Simulation summary

Measurements on SrZnSb2 (Pnma) find a volume of 28.08 Å³/atom (diffraction).
Task: estimate the r2SCAN+rVV10 result for SrZnSb2 (space group Pnma).
Answer: volume per atom 28 Å^3/atom

Q: What does the Bethe-Salpeter equation (on r2SCAN's bands) give for PbBrCl (space group No. 156)?
A: The Bethe-Salpeter binding energy E_b of the first singlet exciton is 0.324 eV, the energy separation from S_1 to the first bright excitonic state is 0.000 meV, the total oscillator strength f_tot of the first bright exciton is 0.20 per nm³ and the energy of the lowest singlet exciton relative to the lowest triplet is 206.2 meV.

Q: What does PBEsol, Reuss's bound at 300 K give for ZrMoC2 (space group No. 194)?
A: The PBEsol Reuss bulk modulus K_R at room temperature is 294 GPa.

Q: What does DFT-PBEsol give for Hf2MoB2 (space group No. 127)?
A: The calculated band gap is 0.0 eV.

Experiment gives Sm4O4Se3 (Amm2) a band gap of 1.9 eV (diffuse reflectance).
Task: estimate the DFT-HSE06 result for Sm4O4Se3 (space group No. 38) (remark: 4f levels left out).
Answer: calculated band gap 2.1 eV

Q: What does DFT-r2SCAN give for SrHgS2 (space group I41/amd)?
A: The mass per unit volume is 5.83 g/cc.

Task: estimate the HSE06+D3 result for NaSnP (space group No. 160).
Answer: heat of formation -0.3 eV per atom

Task: estimate the DFT-r2SCAN result for Pd5HgSe (space group No. 123).
Answer: mass per unit volume 11.62 g/cc, ΔE vs. competing phases -18 meV atom⁻¹, E_coh per atom 3.59 eV per atom and DOS at the Fermi level 0.33 per eV per atom

Q: What does DFT-r2SCAN give for MgCd2MoO6 (space group No. 12)?
A: The mass per unit volume is 6.40 g/cc and the E_coh per atom is 4.60 eV per atom.

Q: What does r2SCAN with spin-orbit coupling give for rock-salt HgO (space group Fm-3m)?
A: The E_inv (r2SCAN, negative for inverted bands) is -0.31 eV.

Experiment gives LiTaO3 (R3c) a band gap of 4.7 eV.
Task: estimate the DD-r2SCANH with spin-orbit coupling result for ferroelectric LiTaO3 (space group R3c).
Answer: calculated band gap 6.1 eV

Task: estimate the DFT-PBEsol result for BaCoRuSb2 (space group No. 119).
Answer: net spin moment 0.0 μ_B/atom

Task: estimate the r2SCAN+rVV10 result for LiReN2 (space group No. 194).
Answer: volume per atom 9 Å^3/atom

Task: estimate the DFT-r2SCAN result for Ba2TiSnO6 (space group No. 166).
Answer: volume per atom 13 Å^3/atom

Q: What does DFT-HSE06 give for CaRhH7 (space group No. 8)?
A: The calculated direct gap E_g^dir is 4.17 eV.

As measured, CaNi5 (P6/mmm) has a density of 6.61 g/cm³ (CaCu5 type, calculated from lattice parameters).
Q: What does DFT-r2SCAN give for CaNi5 (space group No. 191)?
A: The mass per unit volume is 6.90 g/cc, the ΔE vs. competing phases is 1 meV atom⁻¹, the E_coh per atom is 4.30 eV per atom and the DOS at the Fermi level is 0.87 per eV per atom.